Calculated properties

Ta3S2 (I4/mmm) by r2SCAN+rVV10 => cell volume per atom 17 Å³ per atom [lab value: Ta3S2 (Aem2): volume 18.05 Å³/atom (diffraction)]